Calculated properties

alpha-vanadia (No. 59), using the r2SCAN-rVV10 relaxed structure | B3LYP | theoretical smallest direct gap: 3.89 eV [experiment: smallest direct gap = 2.3 eV (powder, diffuse reflectance)]